HSE06 predicts that SnSi$_{2}$N$_{2}$ (Cmc2$_{1}$) has a calculated least direct gap of 2.13 eV.
Measurements on Cs2PtI6 (Fm-3m) find an optical gap of 1.3 eV (powder, UV-vis-NIR with integrating sphere). HSE06 predicts that Cs2PtI6 (Fm-3m) has a calculated band gap of 1.15 eV.
r2SCAN, Reuss's bound at 300 K predicts that Pt$_{6}$Si$_{5}$ (P2$_{1}$/m) has a Reuss bulk modulus at 300 K by r2SCAN of 186.6 GPa.
a thermal average over PBEsol's bands (fitted to HSE06's, with spin-orbit coupling) predicts that wurtzite GeSi (P63mc) (carriers: holes) has a holes' conductivity mass on HSE06's bands of 0.337 mₑ.
Boltzmann equation in PET-MAD, on a structure that the potential relaxed and DFT didn't gives LaZnAlP$_{2}$O (R3m) (temperature: 300) a mean lattice thermal conductivity at 300 K by the Boltzmann equation in a learned potential of 8.82 W/(m K), a lattice thermal conductivity in its best direction at 300 K by the Boltzmann equation in a learned potential of 10.02 W/(m K), a lattice thermal conductivity in its worst direction at 300 K by the Boltzmann equation in a learned potential of 6.43 W/(m K), a ratio of the best direction's lattice thermal conductivity to the worst's at 300 K by the Boltzmann equation in a learned potential of 1.56, a mean lattice thermal conductivity with one isotope of each element at 300 K by the Boltzmann equation in a learned potential of 8.93 W/(m K) and a mean width of the phonons, as a share of their frequency, at 300 K by the Boltzmann equation in a learned potential of 1.47 %.
r2SCAN predicts that CaOs$_{2}$O$_{6}$ (P$\bar{3}$1m) has a calculated band gap of 1.14 eV.
HSE06 with spin-orbit coupling predicts that Ba$_{2}$Sn (P6$_{3}$/mmc) has a band gap by HSE06 with spin-orbit coupling of 0.00 eV, an inversion energy by HSE06 (negative if inverted) of -0.90 eV and a topological band gap by HSE06 of 0.00 eV.
r2SCAN predicts that the (101) surface of TaMo3 (P4/mmm) has a work function of 4.15 eV.